CuGaSi (P4/nmm), under biaxial strain of -3% in the (001) plane
functional: r2SCAN meta-GGA
density of states within about 0.2 eV of the Fermi level: 0.247 states/eV per atom

La2O2Bi2Se3S, freestanding sheet
functional: GGA-PBE
calculated smallest direct gap: 0.699 eV

BaAl2HfO6 (P4/mmm), pressure: 5 GPa
functional: revTPSS
remark: doubtful
hole mass (harmonic mean over directions): 1.792 m_e

Cd4SeTe3 (P3m1)
functional: GGA-PBE
volume: 35.1 Å³ per atom

BaCaW2O8 (I-4), -0.5% biaxial strain in the (001) plane
functional: DFT-LDA
energy relative to the unstrained cell: 0.323 meV/atom
mean in-plane stress, positive in tension: -0.754 GPa

PbCa2F6 (P-3m1)
functional: PET-MAD-S 1.6 (machine-learned potential)
lowest optical phonon at the zone centre (negative if imaginary): 69.53 cm⁻¹

niobium arsenide (NbAs) (I41md), under biaxial strain of +1% in the (001) plane
functional: GGA-PBEsol
lattice constant a: 3.473 Å
lattice constant c: 11.48 Å
density: 8.049 g/cm³
mean distance to the nearest neighbour: 2.609 Å
shortest distance from As to its first shell of neighbours: 2.609 Å
longest distance from As to its first shell of neighbours: 2.624 Å
experimental value: unstrained NbAs (tetragonal, I41md): a = 3.454, c = 11.684 Å (powder, 300 K, synchrotron XRD), density = 7.93 g/cm³

rocksalt scandium monosulfide (Fm-3m), under biaxial strain of +4.5% in the (111) plane
functional: GGA-PBE
lowest optical phonon at the zone centre (negative if imaginary): 270.8 cm⁻¹

CoNi2Si6 (Immm), -1.5% biaxial strain in the (001) plane, other dimensions held
functional: GGA-PBEsol
mean distance to the nearest neighbour: 2.280 Å
shortest distance from Si to its first shell of neighbours: 2.277 Å
longest distance from Si to its first shell of neighbours: 2.311 Å

yttrium metaborate (YB3O6) (Ibam), biaxially strained by +2.4% in the (100) plane, cell otherwise fixed
functional: r2SCAN+SOC
hole mass (harmonic mean over directions): 2.224 m_e
energy relative to the unstrained cell: 15.37 meV/atom
mean in-plane stress, positive in tension: 9.842 GPa

YSc3InN5 (Cm), under biaxial strain of -1% in the (010) plane
functional: GGA-PBEsol
hole mass (harmonic mean over directions): 0.567 m_e
energy relative to the unstrained cell: 3.429 meV/atom
mean in-plane stress, positive in tension: -4.386 GPa

WGeSi (Amm2), +1% uniaxial strain along [010]
functional: r2SCAN meta-GGA
remark: doubtful
density of states within about 0.4 eV of the Fermi level: 0.143 states/eV per atom

sodium manganese dioxide (NaMnO2) (P-1)
functional: LDA+U
net moment: 0.00 μB per atom

rutile iron(II) fluoride, +3.38% shear, axes [110] and [001]
functional: GGA-PBEsol
largest spin moment on one atom: 3.499 μB
experimental value: unstrained FeF2 (rutile, P42/mnm): ordered moment = 4.05 μB (powder, for Fe, neutron diffraction)

B6N5Sb (R32)
functional: optB86b-vdW
hole mass (harmonic mean over directions): 0.351 m_e

Ga2AlAsSb2 (P3m1)
functional: PET-OMat-S (machine-learned potential)
bulk modulus: 50 GPa

MgZnSi2O6 (R3)
functional: GGA-PBEsol
elastic constant C33: 321.6 GPa
elastic constant C44: 64.61 GPa

Nb4CN3 (P-3m1), -0.8% biaxial strain in the (11-20) plane
functional: PET-MAD-S 1.6 (machine-learned potential)
energy relative to the unstrained cell: 2.521 meV/atom
mean in-plane stress, positive in tension: -4.696 GPa

Pt2SiO4 (Fd-3m)
functional: GGA-PBEsol
energy of formation: -0.66 eV per atom

MnFe2Co (C2/m)
functional: MEAM (force field)
lowest optical phonon at the zone centre (negative if imaginary): 74.77 cm⁻¹

AgInSeS (I212121)
functional: GGA-PBEsol
energy of formation: -0.40 eV per atom

GaAlAsP (Cm)
functional: GGA-PBEsol
remark: doubtful
mean electron mass: 0.35 electron masses

CsYF4 (R-3m)
functional: PET-MAD-S 1.6+D3(BJ) (machine-learned potential)
bulk modulus: 57 GPa

ZrWC2 (Pmm2)
functional: PET-MAD-S 1.6 (machine-learned potential)
bulk modulus: 258 GPa